First-principles data

LC-ωPBE predicts that beta-Ag₂MoO₄ (on the r2SCAN structure) has a theoretical min. direct gap of 9.05 eV. In experiments on it, the optical gap is 3.38 eV (the highest of five samples, the lowest being 3.30 eV, at an unstated temperature, by diffuse reflectance, on a powder).

r2SCANh gives tetragonal CeRu₂Si₂ (I4/mmm) a spin magnetic moment μS on the cerium atom of 0.96 μB.